Calculated properties

## B₃N₂P in I-4m2, no. 119, +1.5% biaxial strain in the (110) plane
PBEsol results
lowest optical phonon at the zone centre (negative if imaginary): 346.8 cm⁻¹

## ordered Mg₀.₂₅Cd₀.₇₅Se in P-43m, no. 215
LDA results
volume: 27 Å³/atom

## MgCd₆Se₅Te₂ in R3m, no. 160
r²SCAN results
theoretical band gap: 0.5 eV

## barium zincate in Cmcm, no. 63
r²SCAN results
volume: 15 Å³/atom
observed: BaZnO2 (P3121): volume 16.84 Å³/atom (diffraction)

## Sc₂HfAlC in P4/mmm, no. 123
SCAN+rVV10 results
density of states within about 0.4 eV of the Fermi level: 0.375 states/eV per atom

## LiVTe₂ in P6₃/mmc, no. 194, +1% biaxial strain in the (0001) plane
LDA results
energy relative to the unstrained cell: 1.558 meV/atom
mean in-plane stress, positive in tension: 1.225 GPa

## Pt₇Ga in Fm-3m, no. 225
PET-OMat-S (machine-learned potential) results
longitudinal speed of sound in a polycrystal: 3.816 km/s
transverse speed of sound in a polycrystal: 1.458 km/s
elastic Debye temperature: 197.6 K

## indium(III) oxide in C2/m, no. 12
HSE06 results
theoretical smallest direct gap: 2.592 eV
observed: In2O3 (Ia-3): band gap 2.61 eV